zinc-blende copper(I) chloride / PET-OMat-S (machine-learned potential) / average volume per atom: 19.7 A^3/atom; vs experiment: volume 19.90 Å³/atom (diffraction)